1. BaCaCu4O6 (#11): DFT (PBEsol) volume 14 Å³ per atom
2. FePt2Ni (P4/mmm), -1% uniaxial strain along [100]: DFT (PBEsol) lattice constant c 3.647 Å, calculated density 15.93 g cm⁻³, average nearest-neighbor distance 2.623 Å, shortest Fe–X distance (X in the first shell) 2.623 Å, distance from Fe to its farthest first-shell neighbor 2.686 Å, mean strain normal to the load axis 0.378 % [observed: unstrained FePt2Ni (ferronickelplatinum, P4/mmm): a = 3.871, c = 3.635 Å, density = 15.39 g/cm³]
3. MgZnLa2In2 (Immm): optB86b-vdW (remark: doubtful: it includes the strain energy of another functional's geometry) ΔHf -0.4 eV atom⁻¹
4. Hf3Pt5 (#55): PET-OMAD-S (machine-learned potential) arithmetic mean of the Voigt and Reuss shear moduli 32.39 GPa, VRH-averaged elastic modulus E 92.20 GPa, Voigt-Reuss-Hill Poisson ratio ν_VRH 0.423, longitudinal wave speed cL in a polycrystal 3.643 km/s, polycrystalline transverse sound velocity 1.329 km/s, Debye temperature ΘD from the average sound velocity 174.4 K
5. K2ScInO4 (#187), +2% (0001) biaxial strain: DFT (PBEsol) CBM effective mass 0.48 m_e
6. SrMoSe4 (#141): HSE06 hybrid DFT calculated bandgap 1.2 eV
7. delta-tungsten carbide, +1.2% strain applied along the [1-100] axis: PET-MAD-S 1.6 (machine-learned potential) volume 11 Å³ per atom [observed: unstrained WC (P-6m2): volume = 10.38 Å³/atom (diffraction)]
8. beta-oxygen, pressure: 1.5 GPa: TASK largest local spin magnetic moment μ_spin 0.670 μ_B
9. TiSnPtS6 (#156): r²SCAN+rVV10 volume 21 Å³ per atom
10. NaIn2Br3 (Immm): GAM ΔHf -1.0 eV atom⁻¹
11. BaNiIrSi2 (I-4m2): SCAN+rVV10 ΔHf -0.7 eV atom⁻¹
12. ZrTiMn2Co2 (#7): PBEsol+DMFT largest lasting magnetic moment of any d shell in the paramagnetic regime 0.779 μ_B, instantaneous d-shell moment (maximum over sites) 2.160 μ_B, quasi-particle mass in units of the bare band mass 1.572
13. Sc4SiO8 (#12): MACE-MPA-0 (machine-learned potential) lowest Γ-point phonon frequency excluding acoustic modes (imaginary reported as negative) -216.2 cm⁻¹
14. La2TbAg (I4/mmm): MACE-MPA-0 (machine-learned potential) C44 26.86 GPa, Voigt-Reuss-Hill Poisson ratio ν_VRH 0.261, longitudinal wave speed cL in a polycrystal 2.990 km/s, polycrystalline transverse sound velocity 1.700 km/s, Debye temperature ΘD from the average sound velocity 179.4 K
15. Hf5NbAl2C4 (#156), constrained to the Ti5NbAl2C4 lattice: DFT-LDA N(E) within ~0.4 eV of EF 0.286 states/eV per atom
16. Mg4Pd3Cu (#166): optPBE-vdW ΔHf -0.6 eV atom⁻¹